Q: What does PET-MAD-S 1.6 (machine-learned potential) give for monoclinic HfO2 (P2_1/c)?
A: The volume is 11.6 Å³/atom.
As measured, it has a volume of 11.53 Å³/atom (diffraction).

Task: estimate the DFT (PBEsol) result for Bi3Rh4Nb4Sb (P-43m).
Answer: spin polarisation near the Fermi level 29.16 %

Task: estimate the WC result for RuTa3 (Fm-3m).
Answer: density of states within about 0.2 eV of the Fermi level 0.605 states/eV per atom and mean Fermi velocity 5.113 10⁵ m/s

Q: What does hybrid DFT (HSE06) give for PtRuZrSc (F-43m)?
A: The formation energy is -1.00 eV/atom.

Q: What does PBEsol+SOC give for Al3Mn4Si (P4/mmm) (+2.25% biaxial strain parallel to (001))?
A: The magnetic moment is 0.77 μB/atom.

Q: What does MS2 give for Sn2Pt3Ti3Si (P3m1) (remark: doubtful: it includes the strain energy of another functional's geometry)?
A: The formation energy is -0.86 eV/atom.

Q: What does DFT (r2SCAN) give for LuNaCs2F6 (Fm-3m)?
A: The static dielectric constant is 7.3.

Task: estimate the hybrid DFT (HSE06) result for In2CsClBr2 (I4/mmm).
Answer: lowest optical phonon at the zone centre (negative if imaginary) -35.61 cm⁻¹

Task: estimate the DFT (PBEsol) result for NiFeAs (P-62m) (remark: not the ground state).
Answer: spin polarisation near the Fermi level -51.19 %, shear modulus (Hill average) 64.26 GPa, Young's modulus (Hill average) 173.2 GPa, elastic constant C11 265.5 GPa, elastic constant C12 150.9 GPa and elastic constant C13 155.4 GPa

Task: estimate the DFT (r2SCAN) result for Zr5Pt3 (P-4m2).
Answer: volume 19.1 Å³/atom

Q: What does M06-SX give for CdCN2 (I-4m2)?
A: The computed band gap is 3.47 eV.

Q: What does DFT (r2SCAN) give for MoNbSi2C4 (P3m1) (at p = 4 GPa)?
A: The lattice constant a is 3.141 Å, the lattice constant c is 11.01 Å, the density is 5.172 g/cm³, the mean distance to the nearest neighbour is 1.933 Å and the mean distance from the Nb site to its 4 nearest neighbours is 2.058 Å.